Calculated properties

Measurements on unstrained S (R-3) find a volume of 23.56 Å³/atom (183 K, diffraction). Within r²SCAN+D3(BJ), rhombohedral S (R-3, no. 148) ((0001) biaxial strain, ε = +2.25%) is found to have a volume of 23.9 Å³/atom.
Within DFT (PBEsol), As1 Au2 Ba4 P1 (P2/m, no. 10) is found to have a calculated band gap of 0.52 eV.
In1 Ir1 Mg1 Zr1 (F-43m, no. 216) was studied in DFT (PBEsol), where its energy of formation equals -0.50 eV/atom.
Within DFT (PBEsol), Co5 Fe7 Pt2 (P4/mmm, no. 123) (external pressure of 6 GPa) is found to have a volume of 11.4 Å³/atom.
Within MEAM (force field), Fe3 Mn1 (Pmmn, no. 59) is found to have a shear modulus (Hill average) of 43.79 GPa, a Young's modulus (Hill average) of 120.0 GPa, a Poisson's ratio (Hill average) of 0.370, a longitudinal speed of sound in a polycrystal of 5.229 km/s, a transverse speed of sound in a polycrystal of 2.376 km/s and an elastic Debye temperature of 349.2 K.
Nb10 Pb7 (P-31m, no. 162) ((0001) biaxial strain, ε = -1.6%) was studied in r2SCAN meta-GGA, where its volume equals 21.0 Å³/atom.
Pb7 Se8 Sn1 (Fm-3m, no. 225) ((001) biaxial strain, ε = -1%) was studied in PET-MAD-S 1.6 (machine-learned potential), where its energy relative to the unstrained cell equals 2.266 meV/atom and its mean in-plane stress, positive in tension equals -1.295 GPa.
Ba1 Cu4 P2 (R-3m, no. 166) was studied in DFT (PBEsol), where its volume equals 16.1 Å³/atom.
Within BLYP, Ca2 Mn1 Se3 (Cmcm, no. 63) (magnetic ordering: ferromagnetic) is found to have a largest spin moment on one atom of 4.205 μB.
Fe1 Ni2 Ti1 (I4/mmm, no. 139) was studied in DFT (PBEsol), where its bulk modulus equals 201 GPa.
Kr (Fm-3m, no. 225) (external pressure of 8 GPa) was studied in r2SCAN meta-GGA (remark: doubtful), where its hole mass (harmonic mean over directions) equals 0.986 m_e.
Ga1 Ni1 Ru2 Zr4 (R-3m, no. 166) (uniaxial [0001] strain of +1.6%) was studied in r2SCAN meta-GGA, where its volume equals 17.6 Å³/atom.
Bi1 Mo1 N3 (Ama2, no. 40) (+2% [100] uniaxial strain, lateral dimensions fixed) was studied in r2SCAN meta-GGA, where its calculated band gap equals 0.91 eV.
Cr2 Mn1 (C2/m, no. 12) was studied in r2SCAN meta-GGA, where its density of states within about 0.2 eV of the Fermi level equals 1.114 states/eV per atom.
Within HSE06 hybrid DFT, Ag1 Pd1 Zr1 (I4mm, no. 107) is found to have a volume of 18.0 Å³/atom.
Within r2SCAN meta-GGA, an ultrathin sheet of Sb1 Sc1 Se3 is found to have a calculated smallest direct gap of 1.603 eV.